DFT results

Q: What does LDA give for rock-salt CaS (at 1 GPa)?
A: The mean clamped-ion dielectric constant is 5.442, the n_avg (long-wavelength limit, mean over directions) is 2.333 and the n_e − n_o is 0.000.

Task: estimate the GW (G₀W₀@PBE) result for antifluorite Li2S (Fm-3m, no. 225) (at 6 GPa).
Answer: computed E_gap 4.88 eV

Q: What does r2SCAN give for NiAs-type ScTe (P63/mmc) (+2.4% uniaxial strain along [0001])?
A: The basal-plane ρλ is 24.95 10⁻¹⁶ Ω m², the ρ_0λ along c is 12.73 10⁻¹⁶ Ω m², the E_strained − E_unstrained is 2.307 meV atom⁻¹ and the uniaxial stress (tension positive) is 1.274 GPa.

Task: estimate the PET-OMAD-S (machine-learned potential) result for In2GaN3 (I-4m2).
Answer: bulk modulus 144 GPa

Q: What does PBEsol give for antifluorite Rb2S (Fm-3m, no. 225)?
A: The lowest ω_opt(Γ) (< 0 if imaginary) is 82.31 cm⁻¹.

Q: What does PBEsol give for trigonal HfZr2C3 (P-3m1, no. 164)?
A: The N(E) within ~0.2 eV of E_F is 0.147 states/eV per atom, the intraband plasma frequency ω_p (isotropic average) is 3.271 eV, the in-plane Drude plasma frequency is 3.244 eV, the c-axis Drude plasma frequency is 3.322 eV, the orientationally averaged ρλ figure of merit is 30.65 10⁻¹⁶ Ω m² and the basal-plane ρλ is 31.19 10⁻¹⁶ Ω m².

Q: What does HSE06 give for KLiTe (P4/nmm) (+2% uniaxial strain along [001])?
A: The computed minimum direct energy gap is 3.181 eV.

Task: estimate the MACE-MPA-0 (machine-learned potential) result for tetragonal BaCu2Se2 (I4/mmm, no. 139) (biaxial ε_∥ = -0.5%, (001) plane).
Answer: mean atomic volume 22.2 Å³ per atom
As measured, unstrained BaCu2Se2 (I4/mmm) has a volume of 21.52 Å³/atom (diffraction).